Computed values

LaLuS3 (100) surface [P21/m], t_film = 6.9 Å | HSE06@PBE | CBM depth below vacuum: 2.70 eV
Hf2TiSe6 [C2/m] | PBE+D3(BJ) | average spacing between adjacent layers: 6.013 angstrom
hexagonal GST124 [R-3m], atomically thin sheet, number of layers: 2 | rev-vdW-DF2 | average nearest-neighbour interatomic distance: 3.001 angstrom | thickness d from the bottommost to the topmost atom: 24.59 angstrom | average spacing between adjacent layers: 13.72 angstrom
RhNiAl2 (110) surface [P4/mmm], t_film = 6.2 Å | PBEsol | work function Φ: 4.82 eV
Ru2IrCo [I4/mmm] | PBEsol | electronic density of states near the Fermi level (within about 0.2 eV): 1.249 states/eV per atom | mean carrier speed at the Fermi energy: 4.128 10⁵ m/s
ordered Ti0.5Hf0.5WSi2 [Pmm2], neutral titanium on the tungsten site (site 1 of 2), 32-atom supercell, referenced to the pure elements | rSCAN (remark: doubtful: it includes the strain energy of another functional's geometry) | formation energy: -0.91 eV
B1 lead(II) telluride (001) surface, t_film = 13.1 Å | r2SCAN (remark: doubtful: it includes the strain energy of another functional's geometry) | surface energy σ: 0.20 J/m²
Tl3Cl2I [P-6m2] | LDA | me*: 0.25 m_e
vanadyl arsenate [Pmn21], atomically thin sheet, 1-layer | PBE+D3(BJ) | energy of cleavage: 0.38 J/m²
Nb2CO [P-6m2] | PBE | C33: 587.3 GPa | C44: 160.8 GPa
SrGaAl2As [P3m1], germanium incorporated on the gallium sublattice, substitution level 1/6 | vdW-DF | electronic density of states near the Fermi level (within about 0.4 eV): 0.233 states/eV per atom
GaAlS3 [C2/m] | RPBE | theoretical band-gap energy: 1.37 eV
GaAl2P2As (010) surface [Imm2], t_film = 9.8 Å | PBEsol | valence band maximum below the vacuum level: 5.41 eV
RuCoGeSi [P21], (001) surface, 4.7 Å film | PBEsol | electronic density of states near the Fermi level (within about 0.2 eV): 0.917 states/eV per atom | near-EF spin polarization: -21.97 % | maximum local spin moment: 0.763 μB
Ga2AlB2P5 [R3m], (11-20) surface, 7.2 Å film | PBE | valence band maximum below the vacuum level: 5.35 eV
LaSO (110) surface [Cmce], t_film = 8.1 Å | PBEsol+D3(BJ) | theoretical Eg^dir: 2.029 eV
NaSrIn3P4 [P-43m] | PBE0@PBE | theoretical largest eigenvalue gap in the neighborhood of the Fermi level: 1.369 eV | theoretical energy gap between occupied and unoccupied states: 1.369 eV
LuReNiAl [F-43m] | PBE | ΔEf: -0.02 eV atom⁻¹
Hf3Ge2SiN8 [C2/m] | r2SCAN (remark: doubtful) | hole conductivity effective mass (directional harmonic mean): 0.685 m_e
SnSi4C5 [P3m1], B substituting for C (site 1 of 5), 20% B | mBJ (remark: doubtful) | total magnetic moment per cell: 0.322 μB | maximum local spin moment: 0.107 μB
TiTaWMo [Cmm2], (010) surface, 9.1 Å film | PBE (remark: doubtful: it includes the strain energy of another functional's geometry) | surface energy σ: 2.56 J/m²
Zr2Ta5C7 [P-1], W substituting for Ta (site 1 of 3), 1 in 10 | PBEsol | substitutional energy: 1.67 eV
Mg5ZnO6 [P31m], neutral vacancy on the magnesium sublattice (site 2 of 2), 36 atoms per supercell | r2SCAN | average outward displacement of the defect's nearest neighbors: 0.237 angstrom | largest atomic shift in the host crystal: 0.275 angstrom
monoclinic potassium chromium trifluoride | PBE | atomic volume: 15.2 Å³ per atom; vs experimental value: volume 14.55 Å³/atom (diffraction)
ordered LiGa0.5Al0.5O2 (010) surface [C2/m], t_film = 4.3 Å | r²SCAN+rVV10 (remark: doubtful: it includes the strain energy of another functional's geometry) | surface energy σ: 2.32 J/m²
SnCuO2 [P4mm], atomically thin sheet, number of layers: 4 | PBE+D3(BJ) | average nearest-neighbour interatomic distance: 2.025 angstrom | thickness d from the bottommost to the topmost atom: 14.51 angstrom | average spacing between adjacent layers: 4.320 angstrom
B1 lead(II) selenide (001) surface, t_film = 15.4 Å | PBEsol | surface energy σ: 0.26 J/m²
B2AsSb [R3m], (11-20) surface, 3.5 Å film | PBEsol | average nearest-neighbour interatomic distance: 2.034 angstrom | extent of the slab's atomic coordinates along the surface normal: 2.387 angstrom | shortest interatomic distance: 1.965 angstrom
B2 cobalt monosilicide (110) surface, t_film = 11.7 Å | PBE | net magnetic moment μ: 0.23 μB/atom
rock salt lead sulphide (001) surface, t_film = 5.9 Å | PBEsol | CBM depth below vacuum: 2.92 eV; vs experimental value: PbS (Fm-3m): electron affinity 4.6 eV (300 K)
SrPtIn2 [Cmcm] | WC | electronic density of states near the Fermi level (within about 0.2 eV): 0.416 states/eV per atom
In4GaP5 [R3m] | PBE | C13: 32.92 GPa | C33: 123.5 GPa | C44: 29.61 GPa